Calculated properties

| Compound | Space group | Case | Theory | Result | experimental value |
|---|---|---|---|---|---|
| ordered AlP₀.₂₅As₀.₇₅ | Amm2, orthorhombic | pressurized to 2 GPa | SCAN0 | calculated smallest direct gap 2.923 eV | - |
| WMo₂S₅Se | P3m1, trigonal | - | HISS | calculated smallest direct gap 1.541 eV | - |
| NaCaAt₃ | P6₃/mmc, hexagonal | - | DD-r2SCANH | calculated smallest direct gap 3.643 eV | - |
| RbKPdH₂ | I4mm, tetragonal | - | DD-r2SCANH | calculated smallest direct gap 2.515 eV | - |
| RuO₄ | I-42m, tetragonal | pressurized to 6 GPa | DSH | calculated smallest direct gap 4.727 eV | - |
| GaAlNAs | Cc, monoclinic | - | evGW0@r2SCAN | calculated smallest direct gap 2.169 eV | - |
| K₂Li₂PtO₄ | C2/m, monoclinic | ε_[001] = +1%, uniaxial | DSH | calculated smallest direct gap 5.056 eV | - |
| B₅P₂AsBi₂ | C2, monoclinic | - | r2SCAN+SOC | calculated smallest direct gap 1.637 eV | - |
| Sc₄S₂TeSeH₄ | C2/m, monoclinic | - | optB88-vdW | calculated smallest direct gap 1.025 eV | - |
| Li₂AlGaI₈ | C2, monoclinic | ε_[001] = -0.75%, uniaxial | HSE06 | calculated smallest direct gap 3.807 eV | - |
| MgO | P42/mnm | -1% uniaxial strain along [110] | HSE06 | calculated smallest direct gap 5.046 eV | unstrained MgO (magnesia, Fm-3m): band gap = 7.8 eV |
| Ti₂N₂O | Cmc2₁, orthorhombic | - | DD-r2SCANH | calculated smallest direct gap 3.678 eV | - |
| KTaO₃ | Pm-3m, cubic | strained +1.2% in shear between [001] and [110] | HSE06 | calculated smallest direct gap 4.182 eV; energy relative to the unstrained cell 0.623 meV/atom; shear stress 1.314 GPa | unstrained KTaO3 (Pm-3m): smallest direct gap = 4.35 eV (single crystal, spectroscopic ellipsometry) |
| Zn3TeS2 | I212121 | +1% biaxial strain in the (001) plane | PBEsol | calculated smallest direct gap 1.017 eV | - |
| InAl₃AsP₃ | Amm2, orthorhombic | - | HSE06 | calculated smallest direct gap 1.824 eV | - |
| InGaS2 | Pmn21 | -2.4% uniaxial strain along [010], other dimensions held | HSE06 | calculated smallest direct gap 2.878 eV | - |